Computed values

TaVO4 in Cmmm, orthorhombic by rSCAN (remark: not the ground state; doubtful) -> DOS near E_F (about ±0.4 eV) 0.562 states/eV per atom
wurtzite gallium(III) phosphide in P63mc, hexagonal, +3% (11-20) biaxial strain by GGA-PBEsol -> volume per atom 21.0 A^3/atom [experiment: unstrained GaP (F-43m): volume = 20.24 Å³/atom (diffraction)]
lithium phosphide in P6/mmm, hexagonal by LDA -> volume per atom 19.1 A^3/atom [experiment: Li3P (P63/mmc): volume = 14.63 Å³/atom (167 K, diffraction)]
L12 MnPd3 in Pm-3m, cubic by r²SCAN -> volume per atom 14.8 A^3/atom [experiment: MnPd3 (I4/mmm): volume = 14.83 Å³/atom (diffraction)]
platinum(IV) sulfide, 2D slab by GFN1-xTB (tight binding) -> average in-plane Young's modulus of the sheet 50.74 N/m
WMoN2 in P3m1 by PET-OMat-S (machine-learned potential) -> B_0 280 GPa
RuNb4VN6 in P3m1 by GGA-PBEsol -> cell length a 3.101 Å, c-axis lattice parameter 14.46 Å, mass per unit volume 8.377 g/cc, mean nearest-neighbour (NN) spacing 2.129 Å
orthorhombic perovskite BTO, uniaxial strain ε = -1.5% along [010] by PET-OMat-S (machine-learned potential) (remark: without LO-TO splitting) -> top zone-centre optical mode 549 cm⁻¹ [experiment: unstrained BaTiO3 (Amm2): highest zone-centre phonon = 532 cm⁻¹ (Raman scattering)]